First-principles data

Compound & Space group & Case & Method & Remark & Result & experiment \\
\hline
triclinic ScAu$_3$O$_6$ & P$\bar{1}$, no. 2 & - & GGA-PBEsol & doubtful: two programs disagree under PBEsol & ΔE$_f$ -1.05 eV atom⁻¹ & - \\
trigonal Ta$_2$VSnSe$_8$ & P3m1, no. 156 & -3% [11$\bar{2}$0] uniaxial strain, lateral dimensions fixed & optB88-vdW & - & average DOS within approximately ±0.4 eV of the Fermi level 0.484 states/eV per atom; spin polarisation of the electronic states near the Fermi level 30.61 %; maximum site-projected spin moment 1.361 μB & - \\
trigonal MnPbTeO$_6$ & P312, no. 149 & - & revTPSS & not the ground state & magnetization M 0.33 Bohr magnetons per atom & - \\
monoclinic La$_2$ScInO$_6$ & P2$_1$/c, no. 14 & - & HSE06 hybrid DFT & - & cell parameter a 8.177 Å; unit cell dimension b 5.685 Å; lattice constant c 5.863 Å; volumetric mass density 6.502 g/cm³; average nearest-neighbor distance 2.170 Å; β (conventional cell) 90.08 deg & - \\
orthorhombic InB$_3$AsSb$_3$ & Amm2, no. 38 & - & MACE-MPA-0 (machine-learned potential) & - & wavenumber of the lowest-lying optical phonon at the Brillouin zone centre (negative if imaginary) 56.36 cm-1 & - \\
AuGaS2 & P42/m & - & TASK & - & electron band mass 1.17 m₀ & - \\
orthorhombic Ta$_8$Ni$_3$Pt & Ibam, no. 72 & - & GGA-PBEsol & - & ΔE$_f$ -0.30 eV atom⁻¹ & - \\
trigonal La$_9$Rh$_2$Sn$_3$ & P$\bar{3}$m1, no. 164 & - & r2SCAN meta-GGA & - & average DOS within approximately ±0.4 eV of the Fermi level 0.904 states/eV per atom & - \\
tetragonal Ca$_4$Cu$_8$SnGeAs$_6$ & I$\bar{4}$2m, no. 121 & - & GGA-PBEsol & - & atomic volume 17.5 Å3/atom & - \\
GeSe & P63mc & - & rev-vdW-DF2 & - & atomic volume 28.6 Å3/atom & GeSe (Pnma): volume 22.91 Å³/atom (diffraction) \\
cubic Cd$_2$Gd & Fd$\bar{3}$m, no. 227 & at the lattice parameters of Mg$_2$Gd & GGA-PBEsol & - & average DOS within approximately ±0.2 eV of the Fermi level 1.505 states/eV per atom; spin polarisation of the electronic states near the Fermi level -11.99 %; maximum site-projected spin moment 6.887 μB & - \\
monoclinic Ag$_4$Cd$_2$SiGeS$_8$ & Pm, no. 6 & (001) plane strained biaxially by -1% & HSE06 hybrid DFT & - & cell parameter a 6.567 Å; unit cell dimension b 7.688 Å; lattice constant c 7.180 Å; volumetric mass density 4.643 g/cm³; average nearest-neighbor distance 2.308 Å; minimum first-shell coordination distance d$_{min}$ of Si 2.122 Å & - \\
monoclinic InSH & Pm, no. 6 & ε_[001] = +2%, uniaxial & SCAN+rVV10 & - & electron band mass 0.32 m₀ & - \\
LiNdSe2 & R-3m & - & SevenNet-0 (machine-learned potential) & - & polycrystalline shear modulus in the Voigt-Reuss-Hill approximation 14.04 GPa; polycrystalline Young's modulus (Hill) 37.62 GPa; elastic tensor component C$_{11}$ 68.17 GPa; elastic tensor component C$_{12}$ 32.00 GPa; elastic tensor component C$_{13}$ 24.87 GPa; elastic tensor component C$_{33}$ 55.85 GPa & - \\
tetragonal TiCr$_5$Ga$_2$ & P$\bar{4}$m2, no. 115 & - & revTPSS & - & calculated bandgap 0.00 eV & - \\
cubic Cr$_3$Ge & Fm$\bar{3}$m, no. 225 & - & GGA-PBEsol & - & orbital contribution to the magnetic moment of the most magnetic element 0.001 μB & - \\
VPbO2 & R-3m & spins tetrahedral & GGA-PBEsol & - & average nearest-neighbor distance 2.139 Å & - \\
monoclinic Cu$_2$ZnSi$_2$ & C2/m, no. 12 & (001) plane strained biaxially by -1% & HSE06 hybrid DFT & - & atomic volume 14.7 Å3/atom & - \\
hcp Sn & P6$_3$/mmc, no. 194 & - & r2SCAN meta-GGA & - & atomic volume 26.9 Å3/atom & Sn (I41/amd): volume 27.06 Å³/atom (298 K, diffraction) \\
HfZr3O8 & I-42m & +1.5% biaxial strain in the (100) plane, other dimensions held & r2SCAN meta-GGA & - & onset of the high-absorption region (α ≥ 10/μm) 5.002 eV; power reflection coefficient at 589 nm 15.13 %; refractive index at a wavelength of 589 nm 2.273; 589 nm extinction coefficient 0.000; refractive index at a wavelength of 193 nm 2.983; 193 nm extinction coefficient 1.057 & - \\
monoclinic C$_{12}$H$_9$NOS$_2$ & P2$_1$/c, no. 14 & pressurized to 1 GPa & r2SCAN+rVV10 & - & orientationally averaged effective hole mass (harmonic average) 1.590 m₀ & - \\
In7AlP8 & Pmm2 & - & PET-MAD-S 1.6 (machine-learned potential) & - & atomic volume 21.1 Å3/atom & - \\
MgLu3Rh3Cu2 & Amm2 & +1.6% biaxial strain in the (001) plane & r2SCAN meta-GGA & - & atomic volume 18.1 Å3/atom & - \\
monoclinic SrSe$_2$ & C2/c, no. 15 & - & PET-OMAD-S (machine-learned potential) & - & ΔE$_f$ -1.35 eV atom⁻¹ & - \\